First-principles data

Mg3GeS4 in Cmmm by r2SCAN+rVV10 -> net magnetization 0.0 μ_B/atom
Al7As4PS3 in Pmc21, (110) surface by r2SCAN+rVV10 -> specific surface energy 0.8 J/m^2
Sn2Pd in Pm-3m, Va_{Pd}^{×} defect by r2SCAN meta-GGA -> vacancy-induced change in total magnetic moment 0.00 μB
Ca7H12F2 in C2/m by r2SCAN meta-GGA -> net magnetization 0.0 μ_B/atom
OsHf6Te2 in P-62m by DFT (PBEsol) -> D_calc 13.66 g/cm3, formation energy with respect to competing phases 17 meV atom⁻¹, density of states at the Fermi level 0.55 per eV per atom
AgPtO3 in R-3, (0001) surface, slab: large by r2SCAN meta-GGA -> oxygen adsorption energy calculated with the r²SCAN functional 3.37 eV, OOH adsorption energy using the regularized-restored SCAN (r²SCAN) functional 4.31 eV, atomic oxygen adsorption energy minus OOH adsorption energy from the r²SCAN meta-GGA -0.94 eV
BaIrSb2 in Cmcm, neutral Ba vacancy, Ba-rich by r2SCAN meta-GGA -> formation energy E_f 3.8 eV
BiKTeO6 in P312 by HSE06 hybrid DFT -> calculated electronic band gap 3.1 eV
AgO2 in Pa-3 by r2SCAN meta-GGA -> atomic volume 11 Å³ per atom
Nb3Ag in P4/nmm, (001) surface by r2SCAN meta-GGA -> specific surface energy 1.4 J/m^2
GaNaGeSe4 in I-4 by HSE06 hybrid DFT -> calculated lowest direct bandgap 2.91 eV, calculated energy gap including spin-orbit interaction 2.84 eV
ZnPrAsO in P4/nmm by HSE06 hybrid DFT (remark: 4f levels left out) -> calculated electronic band gap 1.5 eV; vs experiment: band gap 1.9 eV (optical)